Computed values

Compound & Functional & Theoretical direct gap E$_g$^dir [eV] & lab value \\
\hline
α-diantimony tetroxide & HSEsol & 3.44 & band gap 3.26 eV (powder, UV-vis absorption at room temperature) \\